DFT results

According to PBEsol, Ru2RhNi2Pt5 (R-3m) has a calculated bandgap energy of 0.00 eV.

According to optB86b-vdW, Sn4AtI7 (Cm) has a calculated bandgap energy of 1.62 eV.

According to DD-RSH-CAM, ZrSe2O6 (P-3m1) has a calculated bandgap energy of 6.73 eV.

At the HSE06 level, InAlO3 (R3c) (-3% biaxial strain in the (10-10) plane) shows a calculated bandgap energy of 4.18 eV.

According to PBEsol+DMFT, FeTi2Si2 (No. 127) (under biaxial strain of +0.5% in the (100) plane) has a calculated bandgap energy of 0.00 eV.

At the MS2 level, ordered Hf0.5Zr0.5O2 (No. 65) shows a calculated bandgap energy of 4.05 eV.

According to r2SCAN, Pt5NiPdSi2 (No. 119) (under biaxial strain of +1% in the (001) plane) has a calculated bandgap energy of 0.00 eV.

According to HSE06, HgWF6 (No. 166) has a calculated bandgap energy of 1.64 eV.

According to r2SCAN, ordered Ir2Te1.25S1.75 (No. 1) (under biaxial strain of +1.2% in the (001) plane) (remark: doubtful: the gap is so narrow that the bands may be crossed or inverted) has a calculated bandgap energy of 0.06 eV.

According to MVS, Sr2LuRuO6 (No. 123) (remark: not the ground state) has a calculated bandgap energy of 0.00 eV.

At the TASK level, Cs2UO4 (No. 139) (under biaxial strain of +1.5% in the (001) plane) shows a calculated bandgap energy of 2.24 eV.

At the HISS level, PdCo3SiGe3 (Cm) (-2.4% biaxial strain in the (100) plane, other dimensions held) shows a calculated bandgap energy of 0.00 eV.

According to r²SCAN-L, C8H12N4 (No. 2) (pressurized to 1 GPa) has a calculated bandgap energy of 3.04 eV.

According to PBEsol, Co2Rh3NiAl6 (No. 6) has a calculated bandgap energy of 0.00 eV.

At the HSE06 level, V4WC4N (R-3m) (on the lattice of Ti4WC4N) shows a calculated bandgap energy of 0.00 eV.

At the optB88-vdW level, Y2Sc2Ge2N (No. 139) shows a calculated bandgap energy of 0.00 eV.

At the r²SCAN+D3(BJ) level, ordered AsSbS1.5Te1.5 (No. 10) shows a calculated bandgap energy of 0.00 eV.

Experimentally, AgIn0.5Ga0.5Se2 (alloy, I-42d) has a band gap of 1.4 eV (optical transmission edge). According to evGW0@PBEsol, ordered AgIn0.5Ga0.5Se2 (No. 82) has a calculated bandgap energy of 2.28 eV.

At the OFR2 level, CsMnC3N3 (No. 225) shows a calculated bandgap energy of 0.00 eV.

At the vdW-DF level, AgCuAl2S4 (I-42m) (+1.5% biaxial strain in the (001) plane, other dimensions held) shows a calculated bandgap energy of 1.60 eV.

At the HSE06+D3(BJ) level, Hf2ZrNbS8 (No. 156) (uniaxial [1-100] strain of +1.6%) shows a calculated bandgap energy of 0.00 eV.

As measured, GeTe (amorphous) at ambient pressure has an optical gap of 0.7 eV (amorphous). At the rev-vdW-DF2 level, γ-GeTe (No. 62) (pressurized to 2 GPa) shows a calculated bandgap energy of 0.22 eV.

According to PBEsol, Ca2Lu2O5 (No. 123) has a calculated bandgap energy of 1.68 eV.

At the optB88-vdW level, Sn3S3Se2Te (No. 156) shows a calculated bandgap energy of 0.00 eV.